DFT results

Formula; Symmetry; Case; Theory; Remark; Result; expt.
C4H16Cl6N2Pt; Immm, no. 71; -; rVV10; -; V/N 13.2 Å³/atom; -
ScSi; Pnma, no. 62; -; DFT-HSE06; -; Debye temperature (elastic) 627.3 K; -
V2PdAu; P4/mmm, no. 123; -; DFT-r2SCAN; -; "mass density 11.63 g/cm3; mean NN distance 2.678 Å; a-axis length 3.788 Å; lattice parameter c 4.035 Å; average nearest-neighbor distance at the 12-coordinate Au site 2.737 Å"; -
In3Se; Imm2, no. 44; -; SevenNet-0 (machine-learned potential); doubtful: it relaxed to a cell whose proportions differ from the given one's by over 8%; formation enthalpy -0.23 eV/atom; -
UFe4C4; I4/m; -; DFT-HSE06; doubtful; V/N 10.5 Å³/atom; -
MnFePdNi; Pmmm, no. 47; -; DFT-PBEsol; -; "near-Fermi-level density of states (DOS, window half-width ≈ 0.4 eV) 0.906 states/eV per atom; largest on-site spin moment 3.172 Bohr magnetons"; -
Ru3CoCu6Al2; Cm, no. 8; -; DFT-PBEsol; -; V/N 12.2 Å³/atom; -
SrMn3O4; Cmmm, no. 65; -; DFT-PBEsol; without LO-TO splitting; highest-frequency Γ mode without LO–TO splitting 558 cm⁻¹; -
CsRbK4Br6; C2/m, no. 12; -; DFT-HSE06; -; V/N 39.9 Å³/atom; -
Ca2AuGe2; C2/m; -; MACE-MPA-0 (machine-learned potential); -; formation enthalpy -0.69 eV/atom; -
C9H8BrNO; P-1; at 2 GPa; rVV10; -; V/N 9.1 Å³/atom; C9H8BrNO (P-1) at ambient pressure: volume = 10.67 Å³/atom (298 K, diffraction)
tetragonal scheelite BiVO4; -; -; DFT-HSE06; -; computed VBM–CBM gap 3.39 eV; -
Ag7Si2; P-3m1, no. 164; -; DFT-r2SCAN; -; V/N 17.0 Å³/atom; -
Pd6CoAl2; Fmmm, no. 69; -; DFT-PBEsol; "not the ground state; without LO-TO splitting"; highest-frequency Γ mode without LO–TO splitting 323 cm⁻¹; -
CoPt2Pd; P4/mmm; -; PET-OMat-S (machine-learned potential); -; "elastic modulus C44 88.73 GPa; VRH Poisson's ratio 0.321; isotropic aggregate VP 4.295 km s⁻¹; shear sound speed (polycrystalline) 2.207 km s⁻¹; Debye temperature (elastic) 302.2 K"; -
NbSnPtTe6; R3; -1% biaxial strain in the (0001) plane; DFT-HSE06; -; computed VBM–CBM gap 0.00 eV; -
Ti2W2Co2NiPt; Cmmm, no. 65; +1% biaxial strain in the (001) plane; SevenNet-0 (machine-learned potential); -; "elastic strain energy 2.468 meV/atom; mean in-plane stress σ∥ (positive = tensile) 2.756 GPa"; -
LiOsCl6; R-3; -; LC-ωPBE; -; largest on-site spin moment 2.380 Bohr magnetons; -
perovskite KTaO3; -; started as P4mm; WC; -; "VRH shear modulus G 128.3 GPa; E_Hill 317.8 GPa; elastic modulus C11 454.3 GPa; elastic modulus C12 76.35 GPa; elastic modulus C44 98.55 GPa"; shear modulus = 124 GPa, Young's modulus = 316 GPa, C11 = 393.6 GPa, C12 = 102.7 GPa (cubic perovskite, single crystal, Brillouin scattering), C44 = 109 GPa (cubic, single crystal, 298 K)
Hf8Ni4As3P; Cm, no. 8; -; PBEsol+DMFT; -; "highest long-lived on-site d-electron moment in the paramagnetic (PM) phase 0.056 Bohr magnetons; largest instantaneous d-shell moment m_inst 1.053 Bohr magnetons; mass enhancement m*/m 1.080"; -
LiIrGe2O6; R3, no. 146; -; DFT-HSE06; -; V/N 9.5 Å³/atom; -
In2Ga3P4As; Cm, no. 8; at 4 GPa; DFT-r2SCAN; -; V/N 21.7 Å³/atom; -
HfNbCSb; P-3m1, no. 164; -; PBEsol+DMFT; -; computed VBM–CBM gap 0.00 eV; -
Cu3IrIn8; Pm-3m; -; BEEF-vdW; doubtful; near-Fermi-level density of states (DOS, window half-width ≈ 0.4 eV) 0.397 states/eV per atom; -